DFT results

Within rev-vdW-DF2, HfTa$_4$C$_3$N (Cm) (uniaxial [100] strain of +1%) is found to have an electronic density of states near the Fermi level (within about 0.2 eV) of 0.438 states/eV per atom.

Within HSE06, NdIrSb (I4$_1$md) is found to have an electronic density of states near the Fermi level (within about 0.2 eV) of 0.237 states/eV per atom, a spin polarization near the Fermi level of -0.21 % and a largest atomic spin magnetic moment of 2.878 μ_B.

LaMnGe (P4/nmm) (uniaxial [001] strain of +1%) was studied in PBEsol, where its a equals 4.051 Å, its lattice constant c equals 7.488 Å, its crystallographic density D$_x$ equals 7.201 g/cm^3, its average distance from each atom to its closest neighbor equals 2.658 Å, its shortest Mn–neighbor distance in the first coordination shell equals 2.467 Å and its largest Mn–ligand distance in the first coordination shell equals 2.467 Å. In the lab, unstrained LaMnGe (P4/nmm) shows a = 4.254 Å.

Pb$_2$ZnWO$_6$ (I4/m) was studied in DD-RSH-CAM, where its theoretical E$_g$ (direct) equals 3.940 eV.

Within MACE-MPA-0 (machine-learned potential), TiRuIr$_2$ (P4/mmm) is found to have a frequency of the lowest Γ-point optical mode (negative values denote imaginary frequencies) of 111.2 1/cm.

Within HSE06, Na$_2$Ba$_2$UO$_2$S$_4$ (P$\bar{1}$) (uniaxial [001] strain of +3.6%) is found to have a largest O–ligand distance in the first coordination shell of 1.847 Å.

Ga$_2$B$_3$N$_5$ (Cm) (under biaxial strain of +0.75% in the (010) plane) was studied in HSE06, where its volume per atom equals 8 A^3/atom.

Within PET-MAD-S 1.6+D3(BJ) (machine-learned potential), Ga$_4$Al$_4$Se$_7$S (P3m1) (under biaxial strain of +3% in the (0001) plane) is found to have an energy difference ΔE with respect to the unstrained lattice of 15.52 meV/atom and a mean in-plane stress σ$_∥$ (positive = tensile) of 3.250 GPa.

Within GLLB-SC, CaTiPb$_2$O$_6$ (P4mm) (under biaxial strain of +1.5% in the (001) plane) is found to have a theoretical band gap E$_g$ of 1.7 eV.

Within HSE06, Hf$_3$PtS$_6$Se$_2$ (P3m1) (remark: doubtful: it includes the strain energy of another functional's geometry) is found to have a ΔE$_f$ of -1.4 eV atom⁻¹.

FeCo$_2$Ni$_2$ (R3m) (under biaxial strain of -1.5% in the (0001) plane) was studied in PBEsol, where its magnetic moment per atom equals 1.3 μ_B/atom.

Cs$_2$NaLi$_2$Br$_5$ (P1) (P1-ordered) was studied in TASK (remark: doubtful), where its conduction-band effective mass equals 0.41 m0.